First-principles data

Formula  Symmetry  Method  Volume [Å³/atom]  measured
La2Li2Ge3  Cmcm  DFT-r2SCAN  21.8  volume 21.55 Å³/atom (200 K, diffraction)
AuZr4N2  Cmcm  DFT-r2SCAN  16.0  -
MgCa8N4  I4/m  DFT-r2SCAN  22.2  -
ZnFe2Cr  Cmm2  DFT-r2SCAN  12.0  -